Calculated properties

- PbGe (P6₃mc, No. 186), on the lattice of SnGe: LDA DOS within ~0.2 eV of E_F 0.137 states/eV per atom
- Ta₂NbC₃ (C2/m, No. 12): PBE shortest Ta–neighbor distance in the first coordination shell 2.228 Å, maximum first-shell bond length around tantalum 2.240 Å
- LaYO₂F₂ (R3m, No. 160): PBEsol mass density 5.797 g/cm3, average nearest-neighbor distance 2.332 Å, lattice parameter a 3.905 Å, lattice parameter c 19.38 Å, mean La-site bond distance (CN = 8) 2.453 Å
- K2Ca2AsSb (P4mm): PBE formation enthalpy -0.82 eV per atom
- ordered Zr₀.₅Ti₀.₅O₂ (Pc, No. 7), +1.5% uniaxial strain along [100], other dimensions held: PBEsol average nearest-neighbor distance 1.920 Å, shortest Ti–neighbor distance in the first coordination shell 1.839 Å, maximum first-shell bond length around titanium 2.075 Å
- WSO₆, free-standing 2D crystal: PBEsol DOS within ~0.2 eV of E_F 0.223 states/eV per atom
- ordered Mg₀.₂₅Zn₀.₇₅O (R3m, No. 160), -2% uniaxial strain along [1-100]: MACE-MPA-0+D3(BJ) (machine-learned potential) strain energy E_s 1.692 meV/atom, σ (uniaxial, tension positive) -2.120 GPa
- Ge2C3 (R3m): GFN1-xTB (tight binding) DOS within ~0.2 eV of E_F 0.138 states/eV per atom
- ordered WS₁.₅Te₀.₅, free-standing 2D crystal: PBE (remark: doubtful) E_vac − E_CBM 3.31 eV
- SnOS (P213): WC average volume per atom 15.7 Å3/atom
- indium (Fm3̄m, No. 225): SevenNet-l3i5 (machine-learned potential) average volume per atom 27.6 Å3/atom; vs expt.: In (I4/mmm): volume = 25.49 Å³/atom (diffraction)
- Mg₃WS₆ (Fm3̄m, No. 225): PBEsol DOS within ~0.2 eV of E_F 0.525 states/eV per atom